MACE-MPA-0 (machine-learned potential) predicts that CuIrPt [C2/m] has a volume per atom of 14.1 A^3/atom.
GGA-PBEsol predicts that Hg$_2$MgSSe$_4$TeZn$_3$ [Cm] (1 + 1 superlattice) has a volume per atom of 25.4 A^3/atom.
r²SCAN predicts that Ag$_4$ScSn [F$\bar{4}$3m] has a volume per atom of 19.6 A^3/atom.
GGA-PBEsol gives Al$_2$CdY$_3$ [P4/mmm] a volume per atom of 23.5 A^3/atom.
GGA-PBEsol predicts that Au$_2$BiIn$_2$ [P3m1] has a volume per atom of 24.7 A^3/atom.
GGA-PBEsol predicts that CN$_2$Zr$_4$ [I$\bar{4}$m2] has a volume per atom of 13.9 A^3/atom.
GGA-PBEsol predicts that AuPt$_2$Sr$_4$Zn [P$\bar{6}$m2] has a volume per atom of 33.1 A^3/atom.
HSE predicts that Ag$_2$Se$_2$SiTe [Cmc2$_1$] has a volume per atom of 26.9 A^3/atom.
rev-vdW-DF2 gives InGaSe3 [R3m] a volume per atom of 26.0 A^3/atom.
PET-OMat-S (machine-learned potential) gives Ti6NbMoCu4 [Pmmm] (1 + 1 superlattice) a volume per atom of 15.3 A^3/atom.
HSE predicts that cubic CaGeO$_3$ perovskite has a volume per atom of 10.4 A^3/atom. In the lab, CaGeO3 (Pnma) shows a volume of 10.32 Å³/atom (diffraction).
TPSS gives HfIr$_2$Ti [P4/mmm] (1 + 1 superlattice) a volume per atom of 16.1 A^3/atom.
AM05 predicts that AgCdNaS$_2$ [P3m1] has a volume per atom of 21.2 A^3/atom.
r²SCAN predicts that Nb$_3$Ta$_3$Zn$_2$ [R$\bar{3}$] (2 + 2 superlattice) has a volume per atom of 17.1 A^3/atom.
r²SCAN predicts that GeHgS [Pmmn] (remark: doubtful: it relaxed to a cell whose proportions differ from the given one's by over 8%) has a volume per atom of 25.3 A^3/atom.
GGA-PBEsol gives Co$_3$Ir$_2$Ni$_3$ [Pmn2$_1$] (2 + 2 superlattice) a volume per atom of 11.5 A^3/atom.